Calculated properties

Within HSE06+D3, SiAsH (R3m) is found to have a volume of 17.9 Å³ per atom.

Within vdW-DF-cx, TlNbI3Br2Cl (No. 1) is found to have a volume of 36.1 Å³ per atom.

As measured, As2S3 (P21/c) has a volume of 23.14 Å³/atom (diffraction). As2S3 (arsenic trisulfide) (No. 173) was studied in rev-vdW-DF2, where its volume equals 25.5 Å³ per atom.

YAlF6 (No. 148) was studied in r2SCAN meta-GGA, where its volume equals 14.7 Å³ per atom.

SmNiB4 (No. 55) was studied in r2SCAN meta-GGA, where its volume equals 10.0 Å³ per atom.

Within DFT (PBEsol), Ba2MgB2N4 (No. 122) is found to have a volume of 16.8 Å³ per atom.

LiZnPSe4 (No. 82) was studied in r2SCAN+rVV10, where its volume equals 24.3 Å³ per atom.

Within r2SCAN meta-GGA, Mn9As3Te4 (No. 119) is found to have a volume of 24.8 Å³ per atom.

Al2GeO5 (Imm2) was studied in r2SCAN meta-GGA, where its volume equals 9.7 Å³ per atom.

AlW2O6 (No. 136) was studied in r2SCAN meta-GGA, where its volume equals 10.3 Å³ per atom.

Within HSE06 hybrid DFT, MgAlCH (No. 166) is found to have a volume of 10.4 Å³ per atom.

Within HSE06 hybrid DFT, Tl2Ca2Pb2Mg3Ge4S16 (No. 122) is found to have a volume of 24.0 Å³ per atom.

WRe3Co (No. 38) was studied in r2SCAN meta-GGA, where its volume equals 14.2 Å³ per atom.

Within r2SCAN+U, Cu2MgPtO4 (No. 10) is found to have a volume of 11.7 Å³ per atom.

Mn3Al2Si4 (No. 139) was studied in r2SCAN+rVV10, where its volume equals 11.7 Å³ per atom.

Within r2SCAN meta-GGA, Al2Mo3O12 (aluminum molybdate) (No. 148) is found to have a volume of 15.8 Å³ per atom.

Ba3MgCd5As6 (P31m) was studied in HSE06+D3, where its volume equals 26.0 Å³ per atom.

TiP2O7 (titanium pyrophosphate) (No. 100) was studied in r2SCAN+rVV10, where its volume equals 14.1 Å³ per atom.

Within r2SCAN meta-GGA, TaBeB (No. 194) is found to have a volume of 9.9 Å³ per atom.

Li6C3Cl2 (No. 14) was studied in HSE06 hybrid DFT, where its volume equals 13.9 Å³ per atom.

In the lab, C (Fd-3m) shows a volume of 5.67 Å³/atom (293 K, diffraction). cubic diamond (carbon) was studied in r2SCAN+rVV10, where its volume equals 5.6 Å³ per atom.

P2S3 (diphosphorus trisulfide) (No. 13) was studied in r2SCAN+rVV10, where its volume equals 22.8 Å³ per atom.

Hf8Tl3PbC4 (No. 25) was studied in r2SCAN meta-GGA, where its volume equals 17.8 Å³ per atom.

Within r2SCAN meta-GGA, Ba3Sr2Co2N4 (No. 14) is found to have a volume of 23.2 Å³ per atom.